We ran r²SCAN on Ti2CGe MAX phase and found that its volume is 13 Å3/atom.

We ran r2SCAN+rVV10 on calcite (CaCO3) (at 10 GPa) and found that its volume is 11 Å3/atom. In experiments on CaCO3 (R-3c) at ambient pressure, the volume is 12.22 Å³/atom (diffraction).

When half-Heusler LiAlSi (at 2.5 GPa) is calculated with LDA, the volume is 16 Å3/atom. Measurements on LiAlSi (F-43m) at ambient pressure find a volume of 17.38 Å³/atom (diffraction).

When B3N2As (space group I-4m2) (-1.6% biaxial strain in the (001) plane) is calculated with GFN1-xTB (tight binding), the volume is 8 Å3/atom.

When ZrP2 (space group P6/mmm) is calculated with WC, the volume is 16 Å3/atom. In the lab, ZrP2 (Pnma) shows a volume of 16.69 Å³/atom (diffraction).

When SrMg2N2 (space group #164) (+0.8% biaxial strain in the (0001) plane) is calculated with GGA-PBEsol, the volume is 14 Å3/atom.

When LaCo2B2 (space group #139) (+2% uniaxial strain along [001]) is calculated with r²SCAN, the volume is 13 Å3/atom.

We ran GGA-PBEsol on HfMoCN (space group #156) and found that its volume is 11 Å3/atom.

When Hf2TaC3 (space group P-3m1) is calculated with GGA-PBEsol, the volume is 12 Å3/atom.

We ran GGA-PBEsol on Ti2NbTaN4 (space group Cmmm) and found that its volume is 10 Å3/atom.

When alpha-LiAlO2 (space group R-3m) is calculated with PBE+D4, the volume is 8 Å3/atom. Measurements on LiAlO2 (P41212) find a volume of 10.52 Å³/atom (diffraction).

We ran SevenNet-l3i5 (machine-learned potential) on GaInSb2 (space group #21) and found that its volume is 26 Å3/atom.

We ran GGA-PBEsol on Ti2AlN (space group P63/mmc) and found that its volume is 13 Å3/atom.

When GaBNAs (space group #187) (-1% biaxial strain in the (0001) plane) is calculated with PBE+D3(BJ), the volume is 15 Å3/atom.

We ran r²SCAN on Pt2Si (space group #139) (at 2.5 GPa) and found that its volume is 15 Å3/atom. As measured, Pt2Si (I4/mmm) at ambient pressure has a volume of 15.49 Å³/atom (diffraction).

When 2H-SiC (space group P63mc) (+1.2% uniaxial strain along [0001]) is calculated with LDA, the volume is 10 Å3/atom. Experiment gives unstrained SiC (P63mc) a volume of 10.34 Å³/atom (diffraction).

When Mg4RhAu3 (space group #229) is calculated with r²SCAN, the volume is 17 Å3/atom.

When hexagonal La2O3 (space group #164) (+1% uniaxial strain along [11-20]) is calculated with GGA-PBEsol, the volume is 16 Å3/atom. Experiment gives unstrained La2O3 (Ia-3) a volume of 18.62 Å³/atom (diffraction).

When CaCd2Sb2 (space group #164) is calculated with GGA-PBEsol, the volume is 28 Å3/atom. Experiment gives it a volume of 28.44 Å³/atom (diffraction).

We ran GGA-PBEsol on rock-salt NaBr (space group Fm-3m) (-1% uniaxial strain along [001]) and found that its volume is 26 Å3/atom. Experimentally, unstrained NaBr (Fm-3m) has a volume of 26.64 Å³/atom (diffraction).

We ran r²SCAN on rock-salt CaS (space group Fm-3m) (at 3 GPa) and found that its volume is 22 Å3/atom. When CaS (Fm-3m) at ambient pressure is measured, the volume is 23.03 Å³/atom (diffraction).

We ran LDA on BaGaSiH (space group #156) and found that its volume is 19 Å3/atom. Measurements on it find a volume of 21.11 Å³/atom (diffraction).

When fluorite-type LuH2 (space group #225) is calculated with GGA-PBEsol, the volume is 10 Å3/atom. Measurements on LuH2 (Fm-3m) find a volume of 10.62 Å³/atom (diffraction).

When alpha-quartz SiO2 (space group P3121) (-1.5% biaxial strain in the (0001) plane) is calculated with PET-MAD-S 1.6 (machine-learned potential), the volume is 12 Å3/atom. Experimentally, unstrained SiO2 (P3121) has a volume of 12.58 Å³/atom (diffraction).